DFT results

With PET-OMat-S+D3(BJ) (machine-learned potential), we obtain for ScGaN2 [R-3m] (under uniaxial strain of +1% in the [0001] direction) an atomic volume of 10.5 Å^3/atom. With DFT-HSE06, we obtain for CaCd2ZnTe4 [R3m] an atomic volume of 35.8 Å^3/atom. With DFT-PBEsol, we obtain for Ga3AlN2Sb2 [P3m1] (remark: doubtful: it relaxed to a cell whose proportions differ from the given one's by over 8%) an atomic volume of 17.3 Å^3/atom. Calculations on β-Ag2CdI4 [I-42m] (-2.4% (100) biaxial strain) with DFT-HSE06 yield an atomic volume of 39.2 Å^3/atom. With DFT-r2SCAN, we obtain for Na2LiInBr2Cl4 [P1] an atomic volume of 26.5 Å^3/atom. Calculations on CoGa2 [P4/mmm] with MACE-MPA-0 (machine-learned potential) yield an atomic volume of 14.8 Å^3/atom. In the lab, Zr (Im-3m) shows a volume of 23.72 Å³/atom (diffraction). With PET-MAD-S 1.6 (machine-learned potential), we obtain for ω-Zr [P6/mmm] an atomic volume of 23.2 Å^3/atom. Calculations on Pd2InGa [Cmmm] with SevenNet-0 (machine-learned potential) yield an atomic volume of 16.6 Å^3/atom. Experimentally, unstrained Sb (R-3m) has a volume of 30.21 Å³/atom (299 K, diffraction). Calculations on A7 Sb (-3% (10-10) biaxial strain) with DFT-HSE06 yield an atomic volume of 30.0 Å^3/atom. With rSCAN, we obtain for SrPtSb-type BaPtAs an atomic volume of 26.3 Å^3/atom. With DFT-HSE06, we obtain for AgGa3As2Se2 [P-4m2] (+2.4% (110) biaxial strain) an atomic volume of 24.6 Å^3/atom. With WC, we obtain for BaNbP2O8 [C2/m] an atomic volume of 14.2 Å^3/atom. With DFT-PBEsol, we obtain for Ag2HgBr2I2 [P1] an atomic volume of 33.3 Å^3/atom. With DFT-r2SCAN, we obtain for La3Y3Zn3AlSn2 [Imm2] an atomic volume of 26.3 Å^3/atom. With GFN1-xTB (tight binding), we obtain for SnSi5 [P2/m] an atomic volume of 23.4 Å^3/atom. With PET-MAD-S 1.6 (machine-learned potential), we obtain for Ra2SrCaBr8 [C2/m] an atomic volume of 36.5 Å^3/atom. Calculations on AlGaSe2 [Cm] with rVV10 yield an atomic volume of 25.7 Å^3/atom. With PBE0, we obtain for BaCa2SeO6 [R-3] an atomic volume of 14.1 Å^3/atom. With DFT-PBEsol, we obtain for SiSn [R3m] an atomic volume of 26.9 Å^3/atom. With PET-OMAD-S (machine-learned potential), we obtain for Pb4SnSTe4 [R-3m] (-1% biaxial strain in the (10-10) plane) an atomic volume of 31.1 Å^3/atom. Calculations on YLu3Zr2P6 [Amm2] (+1.5% biaxial strain in the (010) plane) with DFT-HSE06 yield an atomic volume of 20.8 Å^3/atom. Calculations on K2ZrH6 [P-62m] with MS2 yield an atomic volume of 12.8 Å^3/atom. With vdW-DF3-opt2, we obtain for K2AgSbO4 [I-4] (-2% (001) biaxial strain) an atomic volume of 18.0 Å^3/atom. With r²SCAN+D3(BJ), we obtain for Ca2Al2Se5 [P-3m1] (+0.5% biaxial strain in the (0001) plane) an atomic volume of 25.8 Å^3/atom.